First-principles data

Mn2AsCl [#99] (-1.2% biaxial strain in the (001) plane) was studied in PBE, where its largest local spin magnetic moment μ_spin equals 3.978 μ_B. Within SevenNet-0 (machine-learned potential), θ-Ni2Si is found to have a volume of 10.9 Å³/atom. As measured, it has a volume of 10.51 Å³/atom (diffraction). Sn3RhLa [#107] was studied in r2SCAN, where its formation enthalpy equals -0.70 eV atom⁻¹. Within PBE, VTaO5 [#107] is found to have a density of 4.269 g cm⁻³, an average nearest-neighbor distance of 1.812 angstrom, a unit-cell edge length a of 5.134 angstrom, a c lattice constant of 9.206 angstrom and a mean distance between the vanadium site and the 5 closest atoms of 1.805 angstrom. KScNb2O6 [Amm2] was studied in PBEsol, where its electronic density of states near the Fermi level (within about 0.2 eV) equals 0.320 states/eV per atom. Within PET-OMat-S (machine-learned potential), In4P2NSb [#160] (+0.5% biaxial strain in the (0001) plane) is found to have a volume of 26.0 Å³/atom. VNiCuF6 [#102] was studied in PBE+U, where its unit-cell edge length a equals 4.800 angstrom and its c lattice constant equals 9.607 angstrom. Within PBEsol, Ti2HfC3 [#139] (remark: doubtful: it includes the strain energy of another functional's geometry) is found to have a formation enthalpy of -0.87 eV atom⁻¹. GePbC2 [#187] was studied in r²SCAN+rVV10, where its minimum optical phonon frequency ω_min at the Γ point (imaginary modes negative) equals -275.7 cm^-1. Within PBEsol, AlIn2N3 [#36] (+2.25% biaxial strain in the (100) plane) is found to have an average electron effective mass of 0.08 m_0. RhCuAl4 [I422] (+2% uniaxial strain along [110], other dimensions held) was studied in AM05, where its electronic density of states near the Fermi level (within about 0.2 eV) equals 0.383 states/eV per atom, its strain energy equals 3.459 meV atom⁻¹ and its σ_uniaxial (tensile > 0) equals 3.844 GPa. Within LDA, MgZnO2 [P3m1] (+2% biaxial strain in the (0001) plane) is found to have a computed E_gap of 1.64 eV. Experimentally, Mg0.5Zn0.5O (alloy) has a band gap of 4.5 eV (film, metastable solid solution). ordered CdS0.6Se0.4 [#160] (at 2 GPa) was studied in Stillinger-Weber (force field), where its volume equals 25.1 Å³/atom. Within HSE06@PBE, W2Se3Te [P3m1] (P3m1 order with 24% unlike pairs) is found to have a computed E_gap of 1.14 eV. Within PBEsol, L12 Pt3Fe [Pm-3m] (remark: not the ground state; without LO-TO splitting) is found to have a highest optical phonon frequency at Γ of 195 cm^-1. Within WC, ordered Sc0.5Ga0.25Al0.25N [#156] (at 3 GPa) is found to have a volume of 12.3 Å³/atom. Within PET-OMat-S (machine-learned potential), Sc3Y2N5 [#12] (remark: without LO-TO splitting) is found to have a highest optical phonon frequency at Γ of 587 cm^-1. Within PBEsol, ordered Ga0.8Al0.2N [#119] (-1.5% biaxial strain in the (100) plane) is found to have a mh* (harmonic average over directions) of 0.449 m_0, a strain energy of 6.321 meV atom⁻¹ and a mean biaxial stress (tension positive) of -6.123 GPa. LaNi2SnSi [I4mm] was studied in PBE, where its density equals 7.141 g cm⁻³, its average nearest-neighbor distance equals 2.538 angstrom, its unit-cell edge length a equals 4.278 angstrom, its c lattice constant equals 10.24 angstrom and its mean distance between the silicon site and the 4 closest atoms equals 2.329 angstrom. SrKCO3F [#187] (+1.5% uniaxial strain along [0001]) was studied in PBEsol, where its volume equals 16.1 Å³/atom. In the lab, unstrained SrKCO3F (P-6m2) shows a volume of 16.07 Å³/atom (293 K, diffraction). In2Sc2YN5 [#166] was studied in PBEsol, where its computed direct gap Eg,dir equals 1.778 eV. Within LAK, ordered Si0.5Ge2.5N4 [#82] is found to have an average electron effective mass of 0.26 m_0. Within PBE0@PBE, Ca4KAsO3 [#187] is found to have a computed E_gap of 2.77 eV. Within Tersoff (force field), C [#206] (+1.2% biaxial strain in the (110) plane) is found to have a strain energy of 4.805 meV atom⁻¹ and a mean biaxial stress (tension positive) of 11.57 GPa. VLiK2S4 [#70] (+2% biaxial strain in the (001) plane) was studied in LDA, where its mh* (harmonic average over directions) equals 1.921 m_0, its strain energy equals 2.531 meV atom⁻¹ and its mean biaxial stress (tension positive) equals 0.840 GPa. Within PBE+D3(BJ), BiSbSeTe2 [#160] (remark: without LO-TO splitting) is found to have a highest optical phonon frequency at Γ of 170 cm^-1. Within rev-vdW-DF2, HfTe2 [P-3m1] (-1% biaxial strain in the (0001) plane) is found to have a volume of 30.7 Å³/atom. Within RPBE, Hg2CdTe3 [#44] is found to have a compression modulus of 38 GPa. Within HSE06, a 2D sheet of NbScN2Br2 (remark: doubtful) is found to have an E_vac − E_VBM of 7.51 eV. ordered Ga0.5Al0.5Sb0.25As0.75 [#8] was studied in PET-OMat-S (machine-learned potential), where its minimum optical phonon frequency ω_min at the Γ point (imaginary modes negative) equals 53.94 cm^-1. Within PBEsol, InAgAu [#194] is found to have a computed E_gap of 0.00 eV. Within PBE, SnSi3Ge4 [P-43m] is found to have a volume of 23.9 Å³/atom.